Computed values

| Crystal | Symmetry | System | measured | Theory | Remark | Result |
|---|---|---|---|---|---|---|
| CuAl2O4 | Fd-3m | - | - | vdW-DF-cx | - | m_spin(Cu) 0.62 μ_B |
| inverse spinel CuFe2O4 | #74 | - | - | r2SCANh | - | m_spin(Cu) 0.69 μ_B; m_spin(Fe) 3.93 μ_B |
| triclinic CuWO4 | #2 | on the r2SCAN structure | ordered moment = 0.67 μB (for Cu) | r2SCAN with its own U and V | - | m_spin(Cu) 0.80 μ_B |
| haydeeite (Cu3Mg(OH)6Cl2) | - | - | - | r2SCAN+rVV10 | - | m_spin(Cu) 0.70 μ_B |
| Ba2CuTeO6 | #12 | on the r2SCAN structure | - | r2SCAN with its own U and V | - | m_spin(Cu) 0.75 μ_B |
| monoclinic CuO | - | - | ordered moment = 0.64 μB (for Cu) | rVV10 | - | m_spin(Cu) 0.00 μ_B |
| trippkeite CuAs2O4 | - | - | - | revPBE | it relaxed far from the starting structure | m_spin(Cu) 0.59 μ_B |
| Ba2Cu3O4Cl2 | #139 | - | ordered moment = 0.61 μB (for Cu, the larger of two copper sites' nearly equal moments, at 5 K, by neutron diffraction, on a powder) | r2SCAN+rVV10 | - | m_spin(Cu) 0.63 μ_B |
| CuV2S4 | Fd-3m | - | - | AM05 | - | m_spin(Cu) 0.00 μ_B; m_spin(V) 0.86 μ_B |
| orthorhombic LiCuVO4 | - | - | ordered moment = 0.31 μB (orthorhombically distorted inverse spinel, single crystal, for Cu, elastic neutron diffraction) | r2SCAN meta-GGA | - | m_spin(Cu) 0.67 μ_B |
| BaNd2CuO5 | #127 | - | - | r2SCAN+rVV10 | 4f moments left out | m_spin(Cu) 0.61 μ_B |
| tolbachite (CuCl2) | - | - | ordered moment = 0.5 μB (monoclinic layered, for Cu, 2 K, neutron powder diffraction) | HSEsol | - | m_spin(Cu) 0.64 μ_B |
| Cu4O3 | #141 | - | ordered moment = 0.46 μB (for Cu, on Cu²⁺, the only magnetic site, by neutron diffraction, on a natural single crystal) | r2SCAN0 | - | m_spin(Cu) 0.75 μ_B |
| Sr2CuO2Cl2 | #139 | - | ordered moment = 0.34 μB (for Cu, neutron diffraction) | HSE06 hybrid DFT | - | m_spin(Cu) 0.67 μ_B |
| chalcocyanite (CuSO4) | - | - | ordered moment = 1 μB (powder, for Cu, neutron diffraction) | r2SCAN+D3 | - | m_spin(Cu) 0.71 μ_B |
| Y-211 (BaY2CuO5) | - | - | ordered moment = 0.55 μB (orthorhombic Pnma, for Cu, neutron diffraction) | r2SCAN meta-GGA | - | m_spin(Cu) 0.63 μ_B |
| Tl2Ba2CaCu2O8 | #139 | - | - | DFT-LDA | - | m_spin(Cu) 0.00 μ_B |
| BiCu3O2(SeO3)2Cl | #59 | - | - | r2SCAN meta-GGA | - | m_spin(Cu) 0.68 μ_B |
| BaSm2CuO5 | Pnma | - | - | HSE06+D3 | 4f moments left out | m_spin(Cu) 0.71 μ_B |
| BaCuB2O5 | C2 | - | - | r2SCAN meta-GGA | - | m_spin(Cu) 0.67 μ_B |
| Ba2YCu4O8 | #65 | - | - | DFT (PBE) | - | m_spin(Cu) 0.00 μ_B |
| Cu2O(SO4) | C2/m | - | ordered moment = 0.86 μB (monoclinic dolerophanite, for Cu, 1.5 K, neutron powder diffraction) | HSEsol | - | m_spin(Cu) 0.74 μ_B |